Calculations on ordered TiSi<sub>1.5</sub>Ge<sub>0.5</sub> (C2) with PET-MAD-S 1.6 (machine-learned potential) yield a V/N of 14.3 Å^3/atom.

With PET-OMAD-S (machine-learned potential), we obtain for Sn<sub>2</sub>Ni<sub>2</sub>ScLa (P-3m1) a V/N of 20.3 Å^3/atom.

With DFT (r2SCAN), we obtain for Cu<sub>7</sub>Ag<sub>3</sub> (P4/mmm) a V/N of 13.2 Å^3/atom.

Calculations on SnInI<sub>3</sub> (C2/m) with hybrid DFT (HSE06) yield a V/N of 43.8 Å^3/atom.

Calculations on tetragonal strontium tin oxide with DFT (PBEsol) yield a V/N of 13.3 Å^3/atom. In experiments on SrSnO3 (Pnma), the volume is 13.07 Å³/atom (diffraction).

Calculations on GaAlCoIr<sub>2</sub>HfTi<sub>2</sub> (I2<sub>1</sub>2<sub>1</sub>2<sub>1</sub>) with DFT (r2SCAN) yield a V/N of 14.8 Å^3/atom.

With r2SCAN+rVV10, we obtain for V<sub>2</sub>NiCuO<sub>7</sub> (Cc) a V/N of 13.0 Å^3/atom.

With MACE-MPA-0 (machine-learned potential), we obtain for PtGaSi (P4/nmm) a V/N of 17.0 Å^3/atom.

With DFT-LDA, we obtain for IrNiMoHg (I4/mmm) a V/N of 14.2 Å^3/atom.

Calculations on AuAgCs<sub>2</sub>Cl<sub>2</sub>F<sub>4</sub> (Fmmm) with hybrid DFT (HSE06) yield a V/N of 24.5 Å^3/atom.

Calculations on Ba2CdSb2 (Cmc21) with MACE-MPA-0 (machine-learned potential) yield a V/N of 39.2 Å^3/atom.

With DFT (r2SCAN), we obtain for Pd<sub>4</sub>Fe (I4/m) a V/N of 14.5 Å^3/atom.

Calculations on InAg<sub>2</sub>Mg (Fm-3m) with DFT (PBEsol) yield a V/N of 18.3 Å^3/atom.

Calculations on AuAgS<sub>2</sub> (C2/m) with SevenNet-0 (machine-learned potential) yield a V/N of 22.5 Å^3/atom.

Calculations on 2H-barium nickel trioxide (P6<sub>3</sub>/mmc) with r2SCAN+rVV10 yield a V/N of 13.0 Å^3/atom. In the lab, it shows a volume of 13.20 Å³/atom (diffraction).

Calculations on RuPdSrGe<sub>2</sub> (I-4m2) with DFT (r2SCAN) yield a V/N of 19.4 Å^3/atom.